Calculated properties

Au<sub>4</sub>Si (Im-3m) was studied in LDA, where its density of states within about 0.2 eV of the Fermi level equals 0.297 states/eV per atom.
Within r²SCAN, La<sub>2</sub>YScO<sub>6</sub> (P1) is found to have a mean electron mass of 0.70 m_e.
Within N12, PbCdSn<sub>2</sub>Se<sub>4</sub> (Pmmm) (+1.12% [100]/[010] shear strain) is found to have a lowest optical phonon at the zone centre (negative if imaginary) of -56.31 cm⁻¹.
Ba<sub>2</sub>BiNbO<sub>6</sub> (C2/m) (+1.6% [001] uniaxial strain) was studied in r²SCAN, where its longest distance from Ba to its first shell of neighbours equals 2.859 Å and its mean transverse strain equals -0.515 %.
Experiment gives In0.5Al0.5N (alloy, wurtzite, P63mc) an optical gap of 2.56 eV (film, sputtered on sapphire, degenerate n-type 10^20-10^21 cm-3, Burstein-Moss shifted). ordered In<sub>0.5</sub>Al<sub>0.5</sub>N (R3m) was studied in DD-RSH-CAM, where its calculated smallest direct gap equals 2.112 eV.
Within HSE06, Hf2V3Co (R-3m) (-2% uniaxial strain along [11-20]) is found to have a volume of 15.3 Å³/atom.
Within SevenNet-0 (machine-learned potential), rock salt lead monotelluride (Fm-3m) (+1.2% [111] uniaxial strain) is found to have a lowest optical phonon at the zone centre (negative if imaginary) of 45.63 cm⁻¹.
Within PBEsol, SrPbSO<sub>6</sub> (P312) is found to have a mean electron mass of 0.43 m_e.
Ba<sub>3</sub>PdAs<sub>4</sub> (Immm) was studied in BEEF-vdW, where its calculated band gap equals 0.00 eV.
CuZn<sub>2</sub>Ge (P6<sub>3</sub>/mmc) was studied in OFR2, where its energy of formation equals 0.14 eV/atom.
CdPtNiZn (I-4m2) was studied in PBEsol, where its volume equals 14.3 Å³/atom.
Within DD-r2SCANH, beta-barium fluorozirconate (under biaxial strain of +3% in the (001) plane) is found to have a calculated band gap of 11.73 eV.
Experimentally, InS (Pnnm) has a volume of 23.29 Å³/atom (diffraction). Within rev-vdW-DF2, indium(II) sulfide (InS) (R-3m) is found to have a volume of 26.7 Å³/atom.
Within r²SCAN, KZrPO<sub>5</sub> (C2/c) is found to have a mean electron mass of 1.46 m_e.
Within LDA, InScAl<sub>2</sub>Sb<sub>4</sub> (I-4) (remark: doubtful: it includes the strain energy of another functional's geometry) is found to have an energy of formation of -0.19 eV/atom.
Within HSE06, strontium mononitride (SrN) (C2/m) is found to have a density of states within about 0.4 eV of the Fermi level of 0.348 states/eV per atom.